DFT results

Crystal; Space group; Theory; Result; measured
KLiZnO2; Pnma; r2SCAN; net magnetic moment 0.00 μB/atom; -
ClGaTe; Pnnm, No. 58; rev-vdW-DF2; formation energy -0.76 eV/atom; -
HoO3Sc(102); Pnma, No. 62; r2SCAN; surface energy 1.65 J/m2; -
BiLiSr; P4/nmm, No. 129; PBEsol, fully quasi-harmonic; mean linear thermal expansion at 300 K in the full quasi-harmonic approximation by PBEsol 22.0 10⁻⁶/K; -
WO3; Fd-3m; r2SCAN; least direct gap in r2SCAN, from whose bands the model starts 3.37 eV; WO3 (P21/c): smallest direct gap = 3.5 eV (direct optical gap, photoelectrochemical)
AsS2Tl; R-3, No. 148; HSE06; theoretical band gap 2.08 eV; AsS2Tl (lorandite, P21/c): band gap = 2.25 eV (single crystal, polarized optical spectroscopy)
AgCdI6Sc; P312, No. 149; r²SCAN+rVV10; "hole mass in the heaviest direction 1.31 mₑ; holes' distance to the next band at their edge 0.51 eV; electrons' least distance to the next band, among the states near their edge 0.21 eV; holes' least distance to the next band, among the states near their edge 0.00 eV; greatest mass of either carrier in any direction 23.47 mₑ; greater of the two carriers' density-of-states masses 5.52 mₑ"; -
BrCl3O3Ta2; Cm, No. 8; r²SCAN+D4; net magnetic moment 0.00 μB/atom; -
K3Ta3V2O14; P31m; r2SCAN; formation energy -2.81 eV/atom; -
As2RaSr; P-6m2, No. 187; r²SCAN+rVV10; "lattice thermal conductivity in its worst direction at 300 K by the Boltzmann equation in r2SCAN 2.82 W/(m K); share of the lattice thermal conductivity that is tunnelling between modes at 300 K by the Boltzmann equation in r2SCAN 2 %; mean width of the phonons, as a share of their frequency, at 300 K by the Boltzmann equation in r2SCAN 1.9 %; ratio of the best direction's lattice thermal conductivity to the worst's at 300 K by the Boltzmann equation in r2SCAN 1.11; free path beyond which half of the heat is carried at 300 K by the Boltzmann equation in r2SCAN 27.7 nm; mean lattice thermal conductivity with one isotope of each element at 300 K by the Boltzmann equation in r2SCAN 3.04 W/(m K)"; -
SrGa2O4; Cmcm; r2SCAN; theoretical band gap 2.71 eV; SrGa2O4 (phase not stated): optical gap = 4.7 eV (optical absorption)
half-Heusler BiCoZr; -; r2SCAN; formation energy -0.42 eV/atom; -
RbBiS2; R-3m; r²SCAN+rVV10; volume 28.4 Å³/atom; -
Hg2MoO4; P2/c; HSE06; theoretical band gap 2.91 eV; -
GeP4Zr; I4/mcm, No. 140; r²SCAN+rVV10; volume 19.0 Å³/atom; -
H4IrY; Cmcm, No. 63; PBEsol; formation energy -0.52 eV/atom; -